Benchmark for C20H18N2O8 (P-1)

### Volume
| source | value | notes |
|---|---|---|
| expt. | 9.98 Å³/atom | 296 K, diffraction |
| r²SCAN+rVV10 | 9.12 Å³/atom | calculated |